Calculated properties

DFT-r2SCAN gives orthorhombic NiCuAl [No. 63] an energy of formation of -0.41 eV per atom. r²SCAN+rVV10 gives tetragonal Th$_{5}$SbTe$_{4}$ [No. 123] a density of 10.47 g/cm³, an energy above competing phases of 13 meV/atom, a cohesive energy of 5.68 eV/atom and a states at Fermi level of 0.49 per eV per atom. r²SCANh gives rhombohedral InSbTe$_{3}$ [No. 160] a calculated least direct gap of 1.18 eV, a calculated band gap with spin-orbit coupling of 0.43 eV, a density of 6.18 g/cm³ and an energy above competing phases of 38 meV/atom. DFT-r2SCAN predicts that anti-K2NiF4-type Ca$_{4}$As$_{2}$O has a volume of 22.6 Å³ per atom. r²SCAN+rVV10 predicts that 2H-AgInO$_{2}$ [No. 194] has a volume of 14.6 Å³ per atom. Experimentally, AgInO2 (R-3m) has a volume of 14.63 Å³/atom (diffraction). DFT-r2SCAN gives cubic RhP$_{3}$ [No. 204] (NM calculation) a volume of 16.2 Å³ per atom. DFT-r2SCAN gives Pd3Zn [Pm-3m] a density of 10.98 g/cm³, an energy above competing phases of 46 meV/atom, a cohesive energy of 3.75 eV/atom and a states at Fermi level of 1.01 per eV per atom. RPBE gives tetragonal CuHgTe$_{2}$(103) surface [No. 122] (remark: on (103), C next to Cu, O to Te) a barrier to splitting gaseous CO2 in RPBE of 2.708 eV and a transition-state energy for splitting CO2 in RPBE of 2.71 eV. r²SCAN+U gives rhombohedral Ni$_{2}$CoTi$_{3}$(PO$_{4}$)$_{6}$ [No. 146] a calculated band gap of 1.66 eV. DFT-r2SCAN gives monoclinic Ca$_{3}$NCl$_{3}$ [No. 11] a bulk modulus of 36 GPa. DFT-r2SCAN predicts that orthorhombic FeCo$_{2}$B(110) surface [No. 62] (remark: on (110), next to Co and Fe) has an energy of H2's fragments side by side in r2SCAN of -0.65 eV. DFT-r2SCAN gives monoclinic MgTi$_{3}$N$_{4}$ [No. 12] a net moment of 0.00 μB per atom. DFT-r2SCAN gives monoclinic MgCd$_{2}$Te$_{3}$ [No. 9] an energy of formation of -0.73 eV per atom. DFT-r2SCAN predicts that hexagonal Zr$_{6}$NiGa$_{2}$ [No. 189] (remark: the magnetic order is undecided) has a net moment of 0.08 μB per atom. DFT-r2SCAN predicts that tetragonal WCr$_{2}$(110) surface [No. 139] (NM calculation) has a surface energy of 3.44 J/m². DFT-r2SCAN gives monoclinic Pd$_{6}$Pt$_{3}$Ga(100) surface [No. 11] a work function of 4.71 eV. r²SCAN+U predicts that Ge2VO6 [P42/mnm] has a volume of 9.5 Å³ per atom. DFT (LDA) predicts that tetragonal Ti$_{2}$Si(211) surface [No. 140] has a surface energy of 2.49 J/m². r²SCAN+U gives monoclinic Cu$_{2}$NiSiO$_{5}$(100) surface [No. 12] a surface energy of 0.98 J/m². DFT-r2SCAN gives tetragonal Ti$_{2}$ReB$_{2}$(201) surface [No. 127] an adsorption energy of whole H2O in r2SCAN of -0.91 eV. DFT-r2SCAN predicts that monoclinic Ba$_{15}$CaO$_{4}$F$_{24}$(201) surface [No. 8] has a surface energy of 0.38 J/m². DFT-r2SCAN gives cubic Al$_{12}$Si(532) surface [No. 204] a work function of 4.20 eV. DFT-HSE06 predicts that orthorhombic Ba$_{4}$Mo$_{3}$O$_{10}$ [No. 64] (NM calculation) has a calculated least direct gap of 0.17 eV and a density of 6.40 g/cm³. DFT-r2SCAN predicts that orthorhombic LaNiAg [No. 62] has a net moment of 0.00 μB per atom.